Relaxed structures from a DFT study of Mo on Ge's site in GeSe2 (I-42d)

They can include metastable forms and reference structures, such as a clean host or a free molecule. Learned potentials proposed many of the starting structures, and made any amorphous part.

A periodic cell (Ge15MoSe32, charge -3, atomic moments summing to 0.8 μB), relaxed in r2SCAN+rVV10 with forces of up to 0.24 eV/Å left:
48
Lattice="-11.5864 0 0 0 -11.5864 0 -5.7932 -5.7932 9.6418" pbc="T T T"
Ge -5.862 -5.831 0.003
Ge -11.467 -5.684 0.082
Mo -0.152 -0.1 0.143
Se -7.165 -1.425 1.031
Se -1.349 -7.225 1.137
Se -4.395 -4.311 1.075
Se -10.156 -10.163 1.165
Se -4.348 -10.111 1.267
Se -7.232 -7.254 1.285
Se -10.151 -4.304 1.394
Se -1.397 -1.623 1.432
Ge -5.804 -2.866 2.333
Ge -11.477 -8.642 2.383
Ge -5.788 -8.701 2.601
Ge -11.575 -2.97 2.981
Se -9.704 -12.684 3.416
Se -7.413 -10.292 3.508
Se -4.15 -7.094 3.5
Se -13.5 -4.701 3.547
Se -4.379 -13.094 3.628
Se -12.995 -10.056 3.579
Se -7.221 -4.224 3.627
Se -10.102 -7.232 3.716
Ge -8.64 -14.226 4.767
Ge -8.677 -8.772 4.815
Ge -14.414 -8.588 4.78
Ge -3.03 -3.113 4.797
Se -13.084 -13.137 5.839
Se -10.172 -4.183 5.754
Se -4.317 -10.12 5.884
Se -7.212 -7.294 5.911
Se -12.989 -7.291 6.129
Se -10.098 -10.109 6.175
Se -7.164 -13.097 6.257
Se -4.425 -4.299 6.286
Ge -8.644 -5.624 7.022
Ge -14.48 -11.632 7.063
Ge -8.628 -11.573 7.316
Ge -14.476 -5.827 7.31
Se -10.116 -7.113 8.22
Se -13.049 -10.224 8.322
Se -13.014 -15.898 8.447
Se -15.913 -12.959 8.381
Se -10.124 -13.014 8.487
Se -7.21 -10.106 8.519
Se -15.994 -7.205 8.472
Se -7.325 -15.967 8.647
Ge -11.476 -17.315 9.564

A periodic cell (Ge15MoSe32, charge -3, net moment 1 μB), relaxed in DD-RSH-CAM:
48
Lattice="-11.5864 0 0 0 -11.5864 0 -5.7932 -5.7932 9.6418" pbc="T T T"
Ge -5.78 -5.694 0.019
Se -1.26 -1.384 0.878
Se -10.139 -10.115 0.969
Se -4.408 -10.006 1.105
Se -1.399 -7.218 1.112
Se -7.242 -7.179 1.154
Se -10.188 -4.46 1.263
Se -4.336 -4.317 1.27
Se -7.098 -1.386 1.276
Ge -11.511 -8.678 2.29
Ge -11.668 -2.837 2.277
Ge -5.868 -8.664 2.373
Ge -5.629 -2.741 2.515
Se -10.063 -13.039 3.409
Se -13.057 -10.104 3.424
Se -4.352 -7.271 3.52
Se -4.14 -12.955 3.614
Se -7.313 -10.051 3.629
Se -10.192 -7.206 3.656
Se -7.114 -4.205 3.663
Se -12.989 -4.134 3.676
Ge -2.849 -8.692 4.686
Ge -8.729 -2.85 4.745
Ge -8.73 -8.591 4.848
Ge -14.535 -14.5 5.177
Se -13.067 -7.123 5.739
Se -12.937 -12.74 5.91
Se -10.168 -4.334 5.861
Se -7.32 -12.991 5.981
Se -10.136 -10.104 6.014
Se -4.262 -10.032 6.007
Se -7.287 -7.158 6.05
Se -4.886 -5.005 6.87
Ge -14.373 -11.462 7.186
Ge -8.689 -11.529 7.214
Ge -8.739 -5.648 7.236
Ge -14.527 -6.18 7.399
Se -13.077 -16.078 8.299
Se -15.88 -12.941 8.279
Se -10.204 -7.186 8.313
Se -7.193 -10.117 8.368
Se -10.1 -12.925 8.486
Se -13.052 -10.034 8.548
Se -7.562 -15.828 8.62
Se -15.48 -7.635 8.893
Mo -5.543 -5.736 9.16
Ge -5.76 -11.581 9.563
Ge -11.57 -5.757 9.582

A periodic cell (Ge15MoSe32, charge -4, net moment 2 μB), relaxed in DD-RSH-CAM:
48
Lattice="-11.5864 0 0 0 -11.5864 0 -5.7932 -5.7932 9.6418" pbc="T T T"
Ge -5.808 -5.866 0.003
Ge -11.487 -5.652 0.064
Ge -5.704 -0.064 0.082
Mo -11.435 -0.314 0.5
Se -10.222 -9.599 0.702
Se -1.683 -1.851 0.956
Se -4.366 -4.368 1.119
Se -7.18 -7.341 1.182
Se -1.373 -7.054 1.246
Se -4.367 -10.215 1.344
Se -7.149 -1.525 1.269
Se -10.256 -4.258 1.463
Ge -11.483 -8.563 2.323
Ge -5.756 -3.011 2.473
Se -10.551 -12.227 2.709
Ge -5.785 -8.711 2.664
Ge -11.883 -2.799 2.654
Se -7.634 -10.238 3.375
Se -4.039 -6.988 3.479
Se -12.917 -9.998 3.575
Se -4.312 -13.175 3.68
Se -13.382 -4.635 3.672
Se -10.2 -7.226 3.79
Se -7.082 -4.367 3.789
Ge -8.803 -2.766 4.604
Ge -14.349 -8.49 4.722
Ge -8.753 -8.785 4.814
Ge -2.979 -3.093 4.92
Se -4.216 -10.034 5.818
Se -13.082 -13.091 5.933
Se -7.257 -7.412 6.037
Se -9.942 -4.433 6.028
Se -7.212 -13.214 6.138
Se -10.082 -10.247 6.119
Se -12.963 -7.253 6.166
Se -4.356 -4.325 6.387
Ge -14.439 -11.501 7.088
Ge -8.559 -11.69 7.231
Ge -8.596 -5.853 7.318
Ge -14.441 -5.864 7.379
Se -15.849 -12.849 8.378
Se -12.947 -10.177 8.359
Se -7.212 -10.162 8.422
Se -10.19 -7.288 8.371
Se -10.087 -13.034 8.466
Se -12.989 -16.023 8.566
Se -15.802 -7.32 8.602
Se -7.105 -16.234 8.664

A periodic cell (Ge15MoSe32), relaxed in DD-RSH-CAM:
48
Lattice="-11.5864 0 0 0 -11.5864 0 -5.7932 -5.7932 9.6418" pbc="T T T"
Mo -11.581 -11.585 0.014
Ge -5.786 -11.572 0.041
Ge -5.79 -5.788 0.005
Se -7.204 -7.25 1.205
Se -1.42 -7.218 1.178
Se -10.148 -4.348 1.169
Se -4.381 -4.331 1.212
Se -7.224 -1.429 1.232
Se -1.4 -1.431 1.245
Se -10.185 -10.168 1.265
Se -4.351 -10.147 1.253
Ge -5.771 -8.669 2.429
Ge -11.57 -8.61 2.43
Ge -11.587 -2.96 2.415
Ge -5.8 -2.887 2.427
Se -10.137 -13.103 3.601
Se -4.324 -13.064 3.616
Se -13.008 -10.059 3.626
Se -7.215 -10.079 3.647
Se -10.115 -7.198 3.637
Se -4.328 -7.245 3.631
Se -13.025 -4.361 3.647
Se -7.223 -4.317 3.649
Ge -8.695 -14.488 4.837
Ge -14.46 -8.665 4.836
Ge -8.697 -8.659 4.816
Ge -14.462 -2.904 4.814
Se -13.046 -13.026 6.008
Se -7.276 -13.026 6.023
Se -10.114 -10.125 6.007
Se -4.294 -10.134 6.02
Se -12.991 -7.243 6.004
Se -7.309 -7.217 6.045
Se -4.27 -4.351 6.03
Se -10.156 -4.319 6.019
Ge -14.471 -11.594 7.223
Ge -8.687 -11.559 7.22
Ge -14.399 -5.791 7.217
Ge -8.746 -5.766 7.236
Se -7.202 -15.968 8.417
Se -15.935 -13.017 8.41
Se -10.118 -12.981 8.441
Se -13.032 -10.169 8.437
Se -7.218 -10.142 8.41
Se -15.949 -7.167 8.383
Se -13.015 -15.941 8.475
Se -10.14 -7.204 8.477
Ge -5.783 -11.579 9.611

A periodic cell (Ge15MoSe32, net moment 2 μB), relaxed in DD-RSH-CAM:
48
Lattice="-11.5864 0 0 0 -11.5864 0 -5.7932 -5.7932 9.6418" pbc="T T T"
Mo -11.58 -11.589 0.011
Ge -5.788 -11.572 0.029
Ge -5.787 -5.783 0.009
Se -10.136 -10.069 1.184
Se -4.36 -10.142 1.244
Se -7.204 -7.243 1.208
Se -1.407 -7.228 1.202
Se -10.168 -4.35 1.204
Se -4.368 -4.331 1.211
Se -1.445 -1.515 1.184
Se -7.215 -1.435 1.225
Ge -5.777 -8.672 2.428
Ge -11.551 -8.638 2.424
Ge -11.612 -2.938 2.423
Ge -5.792 -2.888 2.421
Se -10.146 -13.076 3.578
Se -4.334 -13.065 3.628
Se -12.996 -10.081 3.606
Se -4.317 -7.251 3.619
Se -7.233 -4.309 3.631
Se -7.222 -10.074 3.654
Se -10.131 -7.22 3.657
Se -13.038 -4.354 3.656
Ge -8.696 -14.469 4.815
Ge -14.453 -8.677 4.819
Ge -8.685 -8.658 4.843
Ge -14.477 -2.903 4.832
Se -13.043 -13.041 6.024
Se -7.275 -13.028 6.021
Se -10.115 -10.123 6.021
Se -4.294 -10.133 6.008
Se -13.008 -7.235 6
Se -10.141 -4.317 6.001
Se -7.277 -7.209 6.06
Se -4.292 -4.356 6.052
Ge -14.468 -11.586 7.216
Ge -8.69 -11.569 7.223
Ge -14.427 -5.805 7.223
Ge -8.719 -5.745 7.225
Se -13.012 -15.952 8.443
Se -15.929 -13 8.413
Se -10.122 -12.988 8.446
Se -13.031 -10.169 8.438
Se -7.224 -10.157 8.414
Se -10.132 -7.181 8.45
Se -7.286 -15.926 8.476
Se -15.847 -7.222 8.466
Ge -5.786 -11.581 9.625

A periodic cell (Ge15MoSe32, charge -2), relaxed in DD-RSH-CAM:
48
Lattice="-11.5864 0 0 0 -11.5864 0 -5.7932 -5.7932 9.6418" pbc="T T T"
Ge -11.558 -5.825 0.016
Ge -5.814 -11.609 0.065
Mo -11.489 -0.245 0.319
Se -1.721 -1.766 0.725
Se -4.304 -4.321 1.134
Se -10.078 -9.952 1.225
Se -7.156 -7.255 1.22
Se -4.361 -10.184 1.274
Se -1.421 -7.196 1.26
Se -10.261 -4.341 1.282
Se -7.195 -1.469 1.326
Ge -11.944 -2.932 2.214
Ge -11.497 -8.589 2.434
Ge -5.752 -8.687 2.46
Ge -5.742 -2.971 2.451
Se -10.795 -12.505 2.605
Se -4.242 -13.119 3.6
Se -12.947 -10.059 3.632
Se -4.296 -7.248 3.631
Se -7.175 -10.063 3.723
Se -10.139 -7.194 3.782
Se -12.979 -4.379 3.797
Se -7.064 -4.337 3.756
Ge -8.81 -2.737 4.528
Ge -14.419 -8.664 4.83
Ge -8.668 -8.65 4.907
Ge -14.486 -2.964 4.889
Se -10.029 -10.255 5.995
Se -4.259 -10.151 6.003
Se -13.022 -7.212 6.049
Se -9.995 -4.336 5.991
Se -7.215 -13.229 6.082
Se -13.04 -13.086 6.072
Se -4.334 -4.365 6.131
Se -7.282 -7.283 6.214
Ge -8.567 -11.711 7.171
Ge -14.44 -11.591 7.24
Ge -14.461 -5.81 7.302
Ge -8.669 -5.685 7.341
Se -10.113 -13.03 8.413
Se -7.192 -10.241 8.395
Se -10.25 -7.171 8.368
Se -13.066 -15.958 8.544
Se -15.851 -13.015 8.477
Se -13.01 -10.183 8.477
Se -15.852 -7.268 8.512
Se -7.167 -16.119 8.78
Ge -11.519 -11.605 9.641

A periodic cell (Ge15MoSe32, charge -2, net moment 2 μB), relaxed in DD-RSH-CAM with forces of up to 0.11 eV/Å left:
48
Lattice="-11.5864 0 0 0 -11.5864 0 -5.7932 -5.7932 9.6418" pbc="T T T"
Ge -11.547 -5.824 0.039
Ge -5.819 -11.613 0.084
Mo -11.491 -0.264 0.415
Se -1.782 -1.889 0.669
Se -10.065 -9.788 0.992
Se -4.314 -4.337 1.145
Se -7.156 -7.25 1.198
Se -4.363 -10.184 1.282
Se -1.39 -7.213 1.29
Se -10.268 -4.322 1.317
Se -7.197 -1.477 1.344
Ge -11.947 -2.873 2.214
Ge -5.766 -8.684 2.449
Ge -11.469 -8.643 2.431
Ge -5.742 -2.983 2.463
Se -10.787 -12.479 2.707
Se -4.252 -13.111 3.605
Se -12.96 -10.077 3.634
Se -4.31 -7.236 3.61
Se -7.212 -10.069 3.685
Se -10.154 -7.213 3.789
Se -7.057 -4.373 3.752
Se -12.962 -4.32 3.801
Ge -8.802 -2.788 4.536
Ge -14.423 -8.647 4.805
Ge -14.496 -14.526 4.908
Ge -8.67 -8.659 4.908
Se -10.02 -10.272 5.996
Se -4.26 -10.112 6
Se -13.027 -7.184 6.015
Se -9.975 -4.365 6.025
Se -7.217 -13.25 6.059
Se -13.047 -13.06 6.078
Se -7.277 -7.306 6.228
Se -4.323 -4.363 6.153
Ge -8.565 -11.745 7.166
Ge -14.437 -11.543 7.239
Ge -14.451 -5.81 7.324
Ge -8.667 -5.73 7.376
Se -10.115 -13.054 8.415
Se -7.179 -10.28 8.375
Se -10.278 -7.192 8.382
Se -13.046 -15.951 8.547
Se -15.812 -12.978 8.489
Se -12.985 -10.146 8.465
Se -15.875 -7.252 8.508
Se -7.174 -16.115 8.748
Ge -11.518 -11.602 9.623

A periodic cell (Ge15MoSe32, charge -4), relaxed in DD-RSH-CAM:
48
Lattice="-11.5864 0 0 0 -11.5864 0 -5.7932 -5.7932 9.6418" pbc="T T T"
Ge -11.561 -5.75 0.132
Mo -11.537 -0.35 0.454
Se -10.131 -9.773 0.864
Se -1.877 -1.791 0.852
Se -7.167 -7.262 1.136
Se -4.324 -10.207 1.198
Se -4.31 -4.334 1.16
Se -1.417 -7.164 1.324
Se -7.164 -1.474 1.298
Se -10.374 -4.29 1.502
Ge -5.755 -8.726 2.345
Ge -11.45 -8.662 2.359
Ge -12.067 -2.782 2.415
Ge -5.739 -2.963 2.474
Se -10.739 -12.442 2.685
Se -12.959 -10.169 3.483
Se -4.326 -7.303 3.545
Se -7.205 -10.108 3.583
Se -4.28 -13.118 3.659
Se -10.083 -7.24 3.717
Se -7.072 -4.346 3.743
Se -13.048 -4.359 3.984
Ge -8.759 -14.303 4.601
Ge -14.357 -8.705 4.678
Ge -8.624 -8.683 4.84
Ge -14.586 -14.562 5.031
Se -12.928 -7.269 5.751
Se -9.965 -10.281 5.973
Se -4.257 -10.054 5.963
Se -9.946 -4.367 5.993
Se -13.122 -13.016 6.121
Se -7.139 -13.234 6.179
Se -7.251 -7.322 6.152
Se -4.38 -4.298 6.351
Ge -8.492 -11.685 7.201
Ge -14.476 -11.462 7.264
Ge -14.468 -6.015 7.284
Ge -8.631 -5.728 7.347
Se -10.246 -7.24 8.316
Se -10.091 -12.986 8.408
Se -7.163 -10.189 8.433
Se -12.949 -10.088 8.443
Se -13.03 -16.015 8.47
Se -15.796 -12.893 8.583
Se -7.101 -16.172 8.664
Se -15.985 -7.361 8.723
Ge -11.526 -11.57 9.619
Ge -11.587 -5.836 9.627

A periodic cell (Ge15MoSe32, charge -3, net moment 3 μB), relaxed in DD-RSH-CAM:
48
Lattice="-11.5864 0 0 0 -11.5864 0 -5.7932 -5.7932 9.6418" pbc="T T T"
Ge -5.772 -5.685 0.05
Se -10.16 -10.081 0.962
Se -4.406 -10.006 1.103
Se -1.377 -7.233 1.083
Se -1.317 -1.342 1.06
Se -7.243 -7.171 1.175
Se -10.208 -4.43 1.251
Se -4.304 -4.316 1.284
Se -7.079 -1.409 1.281
Ge -11.535 -8.746 2.233
Ge -11.703 -2.846 2.325
Ge -5.866 -8.671 2.374
Ge -5.598 -2.743 2.533
Se -10.065 -13.035 3.397
Se -13.066 -10.126 3.401
Se -4.338 -7.276 3.504
Se -10.207 -7.308 3.594
Se -7.12 -4.201 3.641
Se -4.162 -12.958 3.693
Se -7.278 -10.061 3.66
Se -13.005 -4.139 3.735
Ge -2.825 -8.676 4.676
Ge -8.736 -2.853 4.722
Ge -8.727 -8.628 4.864
Ge -14.477 -14.448 5.274
Se -13.054 -7.133 5.784
Se -10.193 -4.362 5.793
Se -12.872 -12.644 5.897
Se -7.33 -13.016 5.989
Se -10.155 -10.13 6.015
Se -4.228 -10.022 5.993
Se -7.279 -7.125 6.015
Se -4.857 -4.958 6.764
Ge -8.698 -11.544 7.217
Ge -14.334 -11.429 7.198
Ge -8.765 -5.641 7.182
Ge -14.559 -6.155 7.367
Se -13.081 -16.083 8.293
Se -15.833 -12.942 8.265
Se -10.196 -7.169 8.303
Se -7.185 -10.134 8.358
Se -10.096 -12.924 8.519
Se -7.633 -15.827 8.598
Se -13.05 -10.011 8.605
Se -15.472 -7.613 8.901
Mo -5.652 -5.808 9.072
Ge -17.316 -11.588 9.541
Ge -11.575 -17.342 9.584

A periodic cell (Ge15MoSe32, charge -1, net moment 3 μB), relaxed in DD-RSH-CAM:
48
Lattice="-11.5864 0 0 0 -11.5864 0 -5.7932 -5.7932 9.6418" pbc="T T T"
Ge -5.774 -11.573 0.044
Ge -11.581 -5.789 0.001
Ge -5.785 -5.787 0.013
Se -10.17 -10.133 1.127
Se -1.413 -1.432 1.12
Se -7.208 -7.248 1.208
Se -1.4 -7.225 1.229
Se -10.185 -4.351 1.229
Se -4.363 -4.331 1.21
Se -4.371 -10.141 1.292
Se -7.188 -1.433 1.265
Ge -11.516 -8.699 2.366
Ge -11.655 -2.867 2.357
Ge -5.771 -2.891 2.446
Ge -5.798 -8.678 2.455
Se -10.137 -13.042 3.513
Se -13.006 -10.114 3.549
Se -4.321 -7.265 3.629
Se -10.131 -7.247 3.639
Se -13.031 -4.319 3.64
Se -7.237 -4.302 3.632
Se -4.334 -13.102 3.706
Se -7.241 -10.058 3.71
Ge -14.414 -8.693 4.788
Ge -8.739 -2.868 4.773
Ge -8.682 -8.614 4.891
Ge -14.48 -2.954 4.897
Se -12.959 -7.233 5.915
Se -10.191 -4.332 5.899
Se -7.309 -13.018 5.985
Se -4.264 -10.138 5.987
Se -13.048 -13.065 6.068
Se -10.111 -10.092 6.064
Se -7.291 -7.129 6.111
Se -4.279 -4.441 6.122
Ge -14.466 -11.582 7.232
Ge -8.695 -11.574 7.229
Ge -14.385 -5.919 7.267
Ge -8.758 -5.632 7.255
Se -12.979 -15.985 8.42
Se -15.929 -12.995 8.421
Se -7.222 -10.167 8.415
Se -10.154 -7.158 8.414
Se -10.111 -12.998 8.469
Se -13.036 -10.161 8.462
Se -7.531 -15.756 8.567
Se -15.599 -7.369 8.6
Mo -5.79 -5.779 9.362

A periodic cell (Ge15MoSe32, charge -1, net moment 3 μB), relaxed in HSE06:
48
Lattice="-11.5864 0 0 0 -11.5864 0 -5.7932 -5.7932 9.6418" pbc="T T T"
Ge -5.778 -11.572 0.04
Ge -5.786 -5.785 0.019
Se -10.168 -10.138 1.108
Se -1.414 -1.425 1.107
Se -7.212 -7.249 1.213
Se -1.402 -7.225 1.222
Se -10.179 -4.353 1.22
Se -4.354 -4.333 1.213
Se -4.367 -10.145 1.288
Se -7.19 -1.433 1.268
Ge -11.655 -2.869 2.349
Ge -11.514 -8.7 2.359
Ge -5.769 -2.893 2.45
Ge -5.797 -8.682 2.455
Se -10.138 -13.042 3.51
Se -13.006 -10.111 3.549
Se -4.322 -7.265 3.631
Se -10.13 -7.246 3.639
Se -13.036 -4.316 3.64
Se -7.239 -4.303 3.638
Se -4.336 -13.089 3.705
Se -7.241 -10.064 3.711
Ge -8.745 -14.456 4.778
Ge -14.412 -8.691 4.793
Ge -8.683 -8.618 4.892
Ge -14.484 -2.949 4.897
Se -12.943 -7.231 5.907
Se -10.205 -4.334 5.898
Se -7.304 -13.02 5.984
Se -4.271 -10.137 5.989
Se -13.043 -13.066 6.071
Se -10.117 -10.093 6.07
Se -7.292 -7.131 6.112
Se -4.269 -4.442 6.134
Ge -14.467 -11.581 7.233
Ge -8.693 -11.576 7.231
Ge -14.377 -5.929 7.271
Ge -8.759 -5.63 7.253
Se -12.983 -15.973 8.42
Se -15.928 -13.003 8.422
Se -7.225 -10.155 8.414
Se -10.15 -7.16 8.418
Se -10.113 -12.999 8.472
Se -13.036 -10.157 8.463
Se -7.52 -15.759 8.573
Se -15.61 -7.37 8.608
Mo -5.79 -5.781 9.363
Ge -5.791 -11.581 9.635
